Computed values

r2SCAN gives InAlN2 (space group Pmc21) a bulk modulus of 172 GPa.
r2SCAN gives BeZnSi2As4 (space group I-4) a bulk modulus of 80 GPa.
r2SCAN predicts that HfTi4N6 (space group Cmcm) has a bulk modulus of 267 GPa.
r2SCAN+rVV10 predicts that CsBiZnTe3 (space group Cmcm) has a bulk modulus of 22 GPa.
r2SCAN+rVV10 gives Y5Te7 (space group C2/m) a bulk modulus of 55 GPa.
r2SCAN predicts that Ni2V4O9 (space group Cc) has a bulk modulus of 219 GPa.
r2SCAN gives Zr2Si3 (space group Fmmm) a bulk modulus of 130 GPa.
PBEsol predicts that MgZnGe (space group P4/nmm) has a bulk modulus of 66 GPa.
r2SCAN+rVV10 gives LaAg2Bi2 (space group Cmcm) a bulk modulus of 65 GPa.
r2SCAN gives thortveitite-type calcium pyroarsenate a bulk modulus of 88 GPa.
r2SCAN predicts that HfCrB4 (space group Pbam) has a bulk modulus of 258 GPa.
r2SCAN gives NiSO4 (nickel sulfate) (space group Cmcm) a bulk modulus of 95 GPa.
r2SCAN gives IrGe2 (space group Fm-3m) a bulk modulus of 157 GPa.
r2SCAN predicts that edgarbaileyite (Hg6Si2O7) has a bulk modulus of 68 GPa.
r2SCAN+rVV10 predicts that IrOsSb4C6O6F26 (space group P1) has a bulk modulus of 11 GPa.
r2SCAN+rVV10 gives Rb2K2OCl2 (space group I4/mmm) a bulk modulus of 20 GPa.
r2SCAN+rVV10 gives Mn5Co3 (space group Cmmm) a bulk modulus of 152 GPa.
r2SCAN predicts that BaY2ZnO5 (space group Pnma) has a bulk modulus of 138 GPa.
r2SCAN predicts that zircon-type LuVO4 (space group I41/amd) has a bulk modulus of 151 GPa. In the lab, it shows a bulk modulus of 147 GPa (powder, high-pressure X-ray diffraction in methanol-ethanol).
r2SCAN gives Cu21Ag19 (space group P1) a bulk modulus of 126 GPa.
r2SCAN+U gives VP2O7 (space group C2/c) a bulk modulus of 33 GPa.
r2SCAN predicts that HoRhZn (space group Pnma) has a bulk modulus of 114 GPa.
r2SCAN predicts that V2Fe7 (space group P-3m1) has a bulk modulus of 164 GPa.
r2SCAN gives Li2PtGe2 (space group I41/amd) a bulk modulus of 81 GPa.
r2SCAN gives KLi2Cu3As2 (space group R-3m) a bulk modulus of 27 GPa.
r2SCAN predicts that ZrB12 (space group Fm-3m) has a bulk modulus of 239 GPa. Experimentally, ZrB12 (Fm-3m) has a bulk modulus of 234 GPa (from elastic constants measured at low temperature).
PBEsol predicts that W3Cr5 (space group Amm2) has a bulk modulus of 289 GPa.
r2SCAN gives SrZn2O3 (space group Pmn21) a bulk modulus of 111 GPa.
r2SCAN gives ZrMn4Al8 (space group I4/mmm) a bulk modulus of 111 GPa.
r2SCAN gives CrAu7 (space group Fm-3m) a bulk modulus of 146 GPa.
r2SCAN predicts that Co16SnSi15 (space group Fm-3m) has a bulk modulus of 201 GPa.
r2SCAN gives Zr3TaN4 (space group R-3m) a bulk modulus of 283 GPa.